DFT results

Co₂TeSeS₂ [P2₁], 2 + 2 superlattice by DFT (PBEsol) => enthalpy of formation -0.36 eV/atom
NiPt₂Ta [I4/mmm] by r2SCAN meta-GGA => enthalpy of formation -0.69 eV/atom
Au5Sn [R32] by LAK (remark: doubtful: it includes the strain energy of another functional's geometry) => enthalpy of formation 0.09 eV/atom; vs measured: formation enthalpy -34.8 kJ/mol (ζ′, hcp)
HfScN₂ [P4/mmm] by PET-OMAD-S (machine-learned potential) => enthalpy of formation -2.10 eV/atom
SnAg₂As₂ [P-3m1] by OFR2 (remark: doubtful: it includes the strain energy of another functional's geometry) => enthalpy of formation 0.08 eV/atom
Ni₄Co₂MoMn [P4/mmm], 2 + 2 superlattice by rSCAN (remark: doubtful: it includes the strain energy of another functional's geometry) => enthalpy of formation -0.02 eV/atom
LaCN₂Br [P2₁/m] by SevenNet-0 (machine-learned potential) => enthalpy of formation -1.24 eV/atom
Zn₂CoMn [P4/mmm] by r²SCAN-L (remark: doubtful: it includes the strain energy of another functional's geometry) => enthalpy of formation -0.06 eV/atom
TiTaSi₂ [Pmc2₁], 2 + 2 superlattice by RPA@r²SCAN => enthalpy of formation -0.55 eV/atom
IrCo2Ni2 [P4/m], 1 + 1 superlattice by SevenNet-l3i5 (machine-learned potential) => enthalpy of formation 0.00 eV/atom
BiInMnZr₃Hf₃ [P3], 2 + 2 superlattice by MACE-MPA-0 (machine-learned potential) => enthalpy of formation -0.22 eV/atom
Cu₂Co₈NbTa [P-4m2], 1 + 1 superlattice by OFR2 (remark: doubtful: it includes the strain energy of another functional's geometry) => enthalpy of formation -0.05 eV/atom
Pd₄Ni₃Mo [P-4m2] by BLYP (remark: doubtful: it includes the strain energy of another functional's geometry) => enthalpy of formation 0.09 eV/atom
SiS2, sheet by rVV10 => enthalpy of formation -0.54 eV/atom
AlGaSSe2 [Imm2], 1 + 1 superlattice by PET-OMat-S (machine-learned potential) => enthalpy of formation -0.75 eV/atom
Cu₄YLaLi₂P₄ [P-3m1], 2 + 2 superlattice by PET-MAD-S 1.6 (machine-learned potential) => enthalpy of formation -0.91 eV/atom
AlNiCoTa [F-43m], 1 + 1 superlattice by r2SCAN meta-GGA => enthalpy of formation -0.39 eV/atom
VZnCd2 [P4/mmm] by vdW-DF-C09 (remark: doubtful: it includes the strain energy of another functional's geometry) => enthalpy of formation 0.13 eV/atom
Ag₂Ba [P6/mmm] by PBEsol+D3(BJ) => enthalpy of formation -0.17 eV/atom
VTa₂ [P4/mmm] by r2SCAN meta-GGA => enthalpy of formation 0.03 eV/atom
Mn3Co [Pmmn] by PET-OMat-S (machine-learned potential) => enthalpy of formation -0.07 eV/atom
Ag3Sn [Imm2] by PET-MAD-S 1.6 (machine-learned potential) => enthalpy of formation 0.04 eV/atom; vs measured: Ag3Sn (Pmmn): formation enthalpy -18.8 kJ/mol (extrapolated from measurements at 327 to 427 K, at 298 K, by electromotive force measurements)
Hf2MnNi2 [Immm] by r2SCAN meta-GGA => enthalpy of formation -0.37 eV/atom
RhFeTi₂ [Fm-3m] by MACE-MPA-0 (machine-learned potential) => enthalpy of formation -0.56 eV/atom